crystal; symmetry; observed; method; volume per atom [A^3/atom]
YCd2SbO6; R3; -; DFT-r2SCAN; 13.2
LiTi2(AsO4)3; R-3c, no. 167; -; DFT-r2SCAN; 13.4
cesium lutetium selenide CsLu5Se8; C2/m, no. 12; -; r²SCAN+rVV10; 28.2
erbium platinum germanide ErPtGe2; Immm, no. 71; volume = 18.74 Å³/atom (diffraction); DFT-r2SCAN; 19.0
YPt4CuGa2 intermetallic; R-3m, no. 166; -; DFT-r2SCAN; 16.6
MgHfBi intermetallic; P4/nmm, no. 129; -; DFT-r2SCAN; 23.9
CaMg14Zr; P4/mmm; -; DFT-r2SCAN; 23.3
Sr2RhZn3Ga4; P-4m2; -; DFT-r2SCAN; 19.9
praseodymium iron antimonide Pr6Fe13Sb; I4/mcm, no. 140; -; DFT-r2SCAN; 19.7
cesium sodium thorium fluoride CsNaThF6; P-3, no. 147; -; DFT-r2SCAN; 16.9
Hf2TiNiCu2Al3; Amm2, no. 38; -; DFT-r2SCAN; 15.4
Mg2Ga5 intermetallic; I4/mmm, no. 139; -; DFT-r2SCAN; 18.5
La7Pt2Ge2; Imm2; -; DFT-r2SCAN; 29.7
Ba2NiAuAs2; P-6m2; -; r²SCAN+rVV10; 25.6
PdCm2O4; Cmce, no. 64; -; DFT-r2SCAN; 14.2
AgGe3Te4; Pm, no. 6; -; r²SCAN+rVV10; 25.7
CePd2In intermetallic; P6_3/mmc, no. 194; volume = 21.32 Å³/atom (diffraction); DFT-r2SCAN; 21.5
Tl2BiAsTe4; P2/m, no. 10; -; r²SCAN+rVV10; 32.6
lanthanum europium bromide LaEuBr4; C2/c, no. 15; -; r²SCAN+rVV10; 31.0
Ti3Fe2Pd; P4/mmm; -; DFT-r2SCAN; 14.2
ordered SnAs0.5P0.5; R-3m, no. 166; -; DFT-r2SCAN; 22.6
lanthanum cobalt phosphide LaCo3P2; C2/m, no. 12; -; DFT-r2SCAN; 14.4
sodium lead copper oxide NaPbCuO4; Imma, no. 74; -; DFT-r2SCAN; 13.6
La3Ir2In3 intermetallic; P-62m, no. 189; -; DFT-r2SCAN; 25.8
cesium barium plutonium oxide Cs2BaPuO6; Fm-3m, no. 225; -; DFT-r2SCAN; 19.7
RbOH; P21/m; -; DFT-r2SCAN; 16.8
Fe3Co intermetallic; P2/m, no. 10; -; DFT-r2SCAN; 11.5
strontium magnesium arsenide Sr3Mg2As4; C2/m, no. 12; -; r²SCAN+rVV10; 26.2
calcium silver protactinium sulfide CaAgPaS4; Imma, no. 74; -; r²SCAN+rVV10; 25.3
Y6BiAs3Se2; C2/m; -; r²SCAN+rVV10; 25.3
Hf3AlCN; P-3m1, no. 164; -; DFT-r2SCAN; 14.7
PdAuZn4 intermetallic; C2/m, no. 12; -; DFT-r2SCAN; 14.5